[GW (G0W0 from LDA)] MgSiN2 (space group P3m1, No. 156): calculated smallest direct gap = 2.930 eV [observed: MgSiN2 (Pna21): smallest direct gap = 6.35 eV (film, optical transmittance)]
[GGA-PBEsol] Ba2MnVSb4 (space group I-4m2), +3% biaxial strain in the (001) plane (remark: not the ground state): lattice constant a = 4.476 Å, lattice constant c = 23.41 Å, density = 6.142 g/cm³, mean distance to the nearest neighbour = 2.998 Å, shortest distance from Ba to its first shell of neighbours = 3.496 Å, longest distance from Ba to its first shell of neighbours = 3.600 Å
[SCAN] ZnCuO2 (space group P4/nmm, No. 129): density of states within about 0.2 eV of the Fermi level = 0.298 states/eV per atom
[LDA] HgCd7Se8 (space group P3m1, No. 156) (remark: doubtful: it includes the strain energy of another functional's geometry): energy of formation = -0.48 eV per atom
[BLYP] PbSn2Si (space group P-4m2, No. 115), at the lattice parameters of Sn2GeSi (remark: doubtful): density of states within about 0.2 eV of the Fermi level = 0.083 states/eV per atom
[SevenNet-l3i5 (machine-learned potential)] B2 AuZn (space group Pm-3m): energy of formation = -0.22 eV per atom [observed: formation enthalpy = -46.1 kJ/mol, or -0.239 eV/atom (298 K)]
[HSE] Cd3Hg3Zn2Se8 (space group Cmm2), +0.8% biaxial strain in the (001) plane: calculated band gap = 1.05 eV
[GW (G0W0 from PBE)] GeSi7 (space group P-43m, No. 215): calculated band gap = 0.87 eV
[HSE03] CSi9 (space group I-4, No. 82), [100], [001] shear strain component = +4.5%: calculated smallest direct gap = 1.363 eV
[GGA-PBEsol] W3S4Se2, 2D slab, biaxial in-plane strain ε = +1.5%: energy relative to the unstrained cell = 6.576 meV/atom, mean in-plane stress, positive in tension = 2.465 N/m
[SevenNet-l3i5 (machine-learned potential)] Ti2LaS4I (space group P4/mmm, No. 123): bulk modulus = 56 GPa
[GGA-PBE] gamma-Si3N4: lowest optical phonon at the zone centre (negative if imaginary) = 304.6 cm⁻¹, mean electronic relative permittivity = 5.294 [observed: Si3N4 (phase not stated): electronic permittivity = 4]